First-principles data

SiN2 in Pa-3 was studied in mBJ, where its electron band mass equals 0.63 m_0.
Within MGGAC, MnRu in Pm-3m, no. 221 (fixed MnFe cell) is found to have a N(E) within ~0.2 eV of E_F of 0.434 states/eV per atom, a mean Fermi velocity ⟨v_F⟩ of 7.174 10⁵ m/s, a spin polarization near the Fermi level of 55.74 % and a max. atomic spin moment m_s of 2.972 μB.
GaAl3P2Sb2 in Cm (+2% biaxial strain in the (001) plane) was studied in HSE06, where its atomic volume equals 25.2 Å^3/atom.
Mn6S4SeTe in Cm was studied in PBEsol (remark: not the ground state), where its total magnetic moment per atom equals 2.31 μB/atom.
Within PET-OMAD-S (machine-learned potential), tungsten triselenide in P4/mbm, no. 127 is found to have an atomic volume of 35.0 Å^3/atom.
Within HSE06, Ac2OH4 in R-3m, no. 166 is found to have a calculated bandgap of 3.24 eV.
tellurium in Pm-3m, no. 221 was studied in PBEsol, where its atomic volume equals 31.3 Å^3/atom. When Te (P3221) is measured, the volume is 33.77 Å³/atom (diffraction).
CoNiAs in F-43m, no. 216 was studied in r2SCAN (remark: doubtful: the cells may be in different spin or electronic states, so their differences needn't come from the stated change), where its elastic constant C11 equals 217.7 GPa and its elastic constant C12 equals 166.2 GPa.
Within PBEsol+SOC, CsK2RhO2 in I4/mmm is found to have a total magnetic moment per atom of 0.33 μB/atom.
Within SCAN, ordered Ba0.5Ca0.5ZrO3 in Amm2, no. 38 is found to have an atomic volume of 14.4 Å^3/atom.
NbCo5 in Cmmm, no. 65 (non-spin-polarized) was studied in r2SCAN, where its N(E) within ~0.4 eV of E_F equals 1.481 states/eV per atom.
Within SevenNet-l3i5 (machine-learned potential), CsAg3F6 in Cmmm, no. 65 is found to have a formation energy of -1.50 eV per atom.
BaSr2Lu2O6 in I4/mmm, no. 139 was studied in r2SCAN, where its calculated lowest direct bandgap equals 2.893 eV.
C3I3N3 in R-3c, no. 167 (P = 4.5 GPa) was studied in LDA, where its atomic volume equals 16.8 Å^3/atom.
Al4Ni3Ag in P-4m2, no. 115 (+0.8% uniaxial deformation along [001]) was studied in HSE06, where its calculated bandgap equals 0.00 eV.
ZrFeZn5 in P4/mmm, no. 123 was studied in TM, where its total magnetic moment per atom equals 0.30 μB/atom.
Within DD-RSH-CAM, C6H6In2F2O4 in P-1, no. 2 (P = 1 GPa) is found to have a calculated bandgap of 5.71 eV.
Within SCAN, Mo2Ag2NiAl3 in P4mm, no. 99 is found to have a total magnetic moment per atom of 0.21 μB/atom.
Within rev-vdW-DF2, ordered WPbS2.5Se1.5 in P3m1, no. 156 (P = 0.5 GPa) (remark: doubtful: this method may have relaxed the cell to another structure than the given one) is found to have a N(E) within ~0.4 eV of E_F of 0.553 states/eV per atom.
ordered MgHf0.5Zr0.5N2 in P2/m, no. 10 was studied in PET-OMAD-S+D3(BJ) (machine-learned potential) (remark: without LO-TO splitting), where its highest-frequency Γ mode without LO–TO splitting equals 666 1/cm.
Within PET-OMat-S (machine-learned potential), MnSnPAs in I212121, no. 24 (remark: not the ground state; doubtful: it relaxed to a cell whose proportions differ from the given one's by over 8%) is found to have a bulk modulus B_0 of 57 GPa.
Sr3LaRuZnO8 in Amm2, no. 38 (under biaxial strain of -0.8% in the (100) plane) was studied in r2SCAN, where its lattice parameter a equals 5.609 Å, its b lattice parameter equals 5.503 Å, its length of lattice vector c equals 12.49 Å, its crystallographic density D_x equals 5.997 g/cm3, its mean distance to the closest neighbouring atom equals 2.104 Å and its shortest O nearest-neighbour distance equals 1.918 Å.
Within rSCAN, AgAuNiSn in P3m1, no. 156 (P = 5 GPa) (remark: doubtful) is found to have a mean Fermi velocity ⟨v_F⟩ of 6.443 10⁵ m/s.
Within revM06, Al3BNP3 in Cm (+2% biaxial strain in the (010) plane) is found to have a calculated lowest direct bandgap of 2.114 eV and a median energy of optical transitions of 7.260 eV.
pyrite-type SiP2 in Pa-3 was studied in PBEsol, where its bulk modulus B_0 equals 120 GPa. In experiments on SiP2 (phase not stated), the bulk modulus is 128.4 GPa (298 K).
In6N3P2As in Pmm2, no. 25 was studied in PBEsol, where its formation energy equals 0.20 eV per atom.
Nb2Co2In in P4/mbm, no. 127 was studied in GAM, where its formation energy equals 0.02 eV per atom.
NiCr2TiSe6 in R3 was studied in PBEsol, where its formation energy equals -0.58 eV per atom.
La2Ni4InSi3 in P-4m2 (-1.5% uniaxial strain along [100]) was studied in BEEF-vdW, where its atomic volume equals 17.4 Å^3/atom.
thortveitite-type indium disilicate (P = 10 GPa) was studied in r2SCAN, where its lattice parameter a equals 6.566 Å, its b lattice parameter equals 8.419 Å, its length of lattice vector c equals 4.635 Å, its crystallographic density D_x equals 5.271 g/cm3, its mean distance to the closest neighbouring atom equals 1.697 Å and its mean bond length between the In site and its 6 nearest neighbours equals 2.139 Å. Experiment gives In2Si2O7 (C2/m) a = 6.626, b = 8.604, c = 4.707 Å (single crystal, 300 K, single-crystal X-ray diffraction, on the paper's own axes). Experiment gives In2Si2O7 (C2/m) at ambient pressure a density of 5112 kg/m³, or 5.112 g/cm³.
C18H12N4 in P-1, no. 2 (P = 1 GPa) was studied in HSE06+D3, where its electron band mass equals 1.21 m_0.
Within r2SCAN+SOC, PdCuSn4 in P4/mmm, no. 123 (fixed PdAgSn4 cell) is found to have a N(E) within ~0.2 eV of E_F of 0.357 states/eV per atom.